First-principles data

Compound, Space group, Case, Method, Result, observed
TeO3, C2/c, -, r2SCANh, average volume per atom 13.6 Å³ per atom, TeO3 (R-3c): volume = 11.27 Å³/atom (diffraction)
Fe1 Ni1 Si1, No. 62, "double counting: fixed, bands: r2scan, kelvin: 600", "r2SCAN+DMFT at 600 K with a fixed double counting, paramagnetic", charge gap of the paramagnetic DMFT solution 0.0 eV; maximum single-axis long-lived local moment of the paramagnetic phase from DMFT 0.87 Bohr magnetons; maximum root-mean-square z component of the instantaneous local moment in DMFT 1.84 Bohr magnetons, -
MnBe, Pm-3m, -, r²SCAN, magnetic moment 1.39 μB/atom, -
ZrMn2Ir3, P-3m1, -, r²SCAN, spin-spiral stabilization energy relative to the most stable collinear configuration 0.0 meV per magnetic atom; spin-spiral rotation angle per unit length 0 ° per nm; deviation from collinearity of the nearest mutually rotated spins in the spin spiral 0.00 degrees, -
ZnInHfN3, P21, -, r2SCAN+rVV10, average volume per atom 14.0 Å³ per atom, -
Hf2Fe9Ge4Si2, R-3m, -, r²SCAN, ρ_calc 8.79 g cm⁻³; E_hull (compound itself excluded from the hull) 30 meV per atom; cohesive energy 4.96 eV atom⁻¹; electronic density of states at the Fermi level N(E_F) 0.40 per eV per atom, -
Al6 Mn5 Si6 W1, No. 99, -, r²SCAN, calculated energy gap 0.00 eV, -
Mg1 Si3, No. 147, -, r²SCAN, ρ_calc 2.28 g cm⁻³; E_hull (compound itself excluded from the hull) 205 meV per atom; cohesive energy 3.80 eV atom⁻¹; electronic density of states at the Fermi level N(E_F) 0.19 per eV per atom, -
Bi2 Ge1 Te4, No. 166, start: HSE06, G0W0 from HSE06 with spin-orbit coupling, "G0W0 class margin 0.10 eV; E_inv (G0W0, negative for inverted bands) 0.10 eV", -
Mg1 N2 Zr1, No. 141, -, diffusion Monte Carlo on cohesion (with LDA's fixed nodes), DMC atomization energy per atom 5.94 eV atom⁻¹, -
Co3Pd4Be5, P4/mmm, -, r²SCAN, compression modulus 185 GPa, -
Au1 C5 Ta6, No. 194, -, r²SCAN, compression modulus 290 GPa, -
Fe7Rh4Ga, P-3m1, -, r²SCAN, magnetic moment 1.97 μB/atom, -
Mo1 N3 Sc2, No. 21, -, HSE06, calculated energy gap 1.12 eV, -
Al1 Co2 W3, No. 3, -, r²SCAN, ρ_calc 14.21 g cm⁻³; E_hull (compound itself excluded from the hull) 61 meV per atom; cohesive energy 6.28 eV atom⁻¹; electronic density of states at the Fermi level N(E_F) 0.46 per eV per atom, -
Ir1 Ni6, No. 176, -, r²SCAN, ρ_calc 11.55 g cm⁻³; E_hull (compound itself excluded from the hull) 33 meV per atom; cohesive energy 4.98 eV atom⁻¹; electronic density of states at the Fermi level N(E_F) 1.08 per eV per atom, -